Computed values

cubic perovskite barium metatitanate, at 4 GPa | r2SCAN (remark: without LO-TO splitting) | highest zone-center phonon frequency: 483 cm⁻¹ [experimental value: BaTiO3 (P4mm) at ambient pressure: highest zone-centre phonon = 519 cm⁻¹ (polycrystal, Raman)]
LiAlH4 (space group I41/a), -1% uniaxial strain along [001] | LAK | volume: 9 Å³ per atom [experimental value: unstrained LiAlH4 (P21/c): volume = 11.47 Å³/atom (diffraction)]
SnSiGe₂O₈ (space group #2), +1% biaxial strain in the (001) plane | PBEsol | volume: 10 Å³ per atom
ScNbSe4 (space group P-6m2) | LDA | density of states within about 0.2 eV of the Fermi level: 1.043 states/eV per atom
Zr2TiSnS8 (space group C2/m), +1.6% biaxial strain in the (100) plane | PET-MAD-S 1.6 (machine-learned potential) | energy relative to the unstrained cell: 2.619 meV/atom | mean in-plane stress, positive in tension: 1.126 GPa
Fe₂Co₂N (space group #123), at 10 GPa | WC | density of states within about 0.2 eV of the Fermi level: 0.959 states/eV per atom | spin polarisation near the Fermi level: -22.75 % | largest spin moment on one atom: 2.163 μB
Hg₂TeS (space group #123), on the lattice of Pb2TeS | r2SCAN | mean distance to the nearest neighbour: 3.140 Å | mean distance from the Hg site to its 6 nearest neighbours: 3.143 Å
Mn₂CoPtNi₄ (space group #25) | PBEsol | lattice constant a: 3.551 Å | lattice constant b: 3.560 Å | lattice constant c: 7.173 Å | density: 10.96 g/cm³ | mean distance to the nearest neighbour: 2.483 Å